Calculated properties

DFT-PBEsol predicts that CuTe (space group Fm-3m) has a N(E) within ~0.2 eV of EF of 0.489 states/eV per atom and a mean Fermi velocity ⟨vF⟩ of 9.576 10⁵ m/s.
DFT-PBE gives In₅GaAlN₇ (space group R3m, No. 160) (biaxially strained by +2.4% in the (0001) plane) a lattice parameter a of 3.534 Å, a lattice parameter c of 58.86 Å, a theoretical density of 6.015 g/cc, a nearest-neighbor distance averaged over all atoms of 2.092 Å, a minimum first-shell distance around Al of 1.878 Å and a maximum first-shell Al–neighbour separation r_max of 2.104 Å.
DFT-PBE gives TiVSi₂ (space group Pmmm, No. 47) a compression modulus of 147 GPa.
DFT-PBEsol gives CdCuB4H16 (space group Cmm2) an E_form of 0.07 eV per atom.
DFT-PBEsol predicts that HfWTi₃C₅ (space group R3m, No. 160) has a N(E) within ~0.2 eV of EF of 0.234 states/eV per atom.
DFT-PBE gives La₂GaScO₆ (space group R3̄, No. 148) (remark: doubtful: it includes the strain energy of another functional's geometry) an E_form of -3.09 eV per atom.
DFT-PBEsol predicts that CdZn3S4 (space group Pm) (on the lattice of CdZn3Se4) has a nearest-neighbor distance averaged over all atoms of 2.451 Å and a S-site bond length averaged over the 4 nearest neighbours of 2.489 Å.
DFT-PBEsol gives zinc blende ScN a Voigt–Reuss–Hill shear modulus of 44.30 GPa, an E_Hill of 120.9 GPa, an elastic stiffness coefficient c11 of 178.7 GPa, an elastic stiffness coefficient c12 of 134.5 GPa and an elastic stiffness coefficient c44 of 70.34 GPa.
DFT-PBEsol predicts that B1 PbTe (biaxially strained by -1% in the (001) plane) has a calculated lowest direct band-gap energy E_dir of 0.600 eV. Experiment gives unstrained PbTe (rocksalt, Fm-3m) a smallest direct gap of 0.32 eV (300 K, direct).
HSE06@PBE gives PbGeSSe (space group Pmn2₁, No. 31) a calculated lowest direct band-gap energy E_dir of 0.852 eV.
DFT-r2SCAN gives Sr₂ZrHfO₆ (space group Amm2, No. 38) (remark: doubtful: the result may have an error that comes from the set-up or the analysis) a CBM effective mass of 0.65 m₀.
DFT-PBEsol gives Th₃Si₂ (space group P4/mbm, No. 127) (biaxially strained by +2% in the (100) plane) a lowest zone-center optical phonon frequency (negative if imaginary) of 63.24 cm⁻¹.
MACE-MPA-0+D3(BJ) (machine-learned potential) predicts that AgSO₃ (space group P2₁/m, No. 11) has an E_form of -0.73 eV per atom.
DFT-PBE gives orthorhombic ZnGeN₂ (space group Pna2₁, No. 33) (biaxially strained by -1% in the (001) plane) a lattice parameter a of 5.455 Å, a b-axis length of 6.431 Å, a lattice parameter c of 5.273 Å, a theoretical density of 5.961 g/cc, a nearest-neighbor distance averaged over all atoms of 1.909 Å and a minimum first-shell distance around Zn of 2.034 Å. Experimentally, ZnGeN2 (ordered orthorhombic, wurtzite-derived, Pna21) has a = 6.45, b = 5.462, c = 5.193 Å (powder X-ray diffraction, on the paper's own axes).
PET-MAD-S 1.6 (machine-learned potential) gives YSc2In2N5 (space group Imm2) (remark: without LO-TO splitting) a highest optical phonon frequency at Γ of 621 cm⁻¹.
r2SCAN+rVV10 predicts that InGa₃N₄ (space group Cm, No. 8) (+3% biaxial (100) strain at constant perpendicular cell length) has a calculated lowest direct band-gap energy E_dir of 1.113 eV. Measurements on In0.25Ga0.75N (alloy, wurtzite, P63mc) find a band gap of 2.71 eV (film, spectroscopic ellipsometry).